DFT results

Ga2Al2BAs5 (space group R3m), uniaxially strained by -3.6% along [0001]; r2SCAN meta-GGA; volume per atom 21 Å³/atom
Y2ScGaN4 (space group Pmm2); HSE06 hybrid DFT; volume per atom 13 Å³/atom
MgGa2O4 (space group R3m); HSE06 hybrid DFT; volume per atom 10 Å³/atom
KTlO (space group C2/m), uniaxially strained by +0.8% along [100]; PET-OMat-S (machine-learned potential); volume per atom 25 Å³/atom [lab value: unstrained KTlO (C2/m): volume = 23.41 Å³/atom (diffraction)]
ZrSn2S4Se2 (space group C2/m); PET-MAD-S 1.6+D3(BJ) (machine-learned potential); volume per atom 24 Å³/atom
BaSrCo4O8 (space group P-3), uniaxially strained by -1.5% along [0001]; DFT (PBEsol); volume per atom 14 Å³/atom
SrAuAs (space group P-6m2), pressure: 1 GPa; PET-MAD-S 1.6 (machine-learned potential); volume per atom 24 Å³/atom
Sc2Cr2CSi2 (space group C2/m), +3% uniaxial strain along [001]; DFT (PBEsol); volume per atom 14 Å³/atom
Mg2InSbO6 (space group R3), uniaxially strained by -2% along [0001]; r2SCAN meta-GGA; volume per atom 11 Å³/atom
C6H8Br4Hg2N2 (space group P-1); HSE06+D3(BJ); volume per atom 15 Å³/atom [lab value: volume = 15.39 Å³/atom (100 K, diffraction)]
Ti2N2Se (space group P-3m1); HSE06 hybrid DFT; volume per atom 13 Å³/atom
SbGaSe2Te (space group R3m), pressure: 8 GPa; rev-vdW-DF2; volume per atom 23 Å³/atom
V3Fe4Ga (space group Pmmm); MACE-MPA-0 (machine-learned potential); volume per atom 12 Å³/atom
Ba2Al2O5 (space group P4/mmm), pressure: 10 GPa; vdW-DF2; volume per atom 13 Å³/atom
BaCu2S2 (space group I4/mmm), uniaxially strained by +1.5% along [110]; DFT (PBEsol); volume per atom 19 Å³/atom [lab value: unstrained BaCu2S2 (Pnma): volume = 19.67 Å³/atom (diffraction)]
HfZr3Se12 (space group Cm), +1.5% uniaxial strain along [010]; HSE06+D3; volume per atom 24 Å³/atom